DFT results

HgAlBSnO6 (space group R3)
functional: PBEsol
average volume per atom: 11.8 Å³/atom

cesium gold germanide Cs3AuGe4 (space group Pmmn), -1.5% strain applied along the [010] axis
functional: LAK
average volume per atom: 38.0 Å³/atom
measured: unstrained Cs3AuGe4 (Pmmn): volume = 35.69 Å³/atom (diffraction)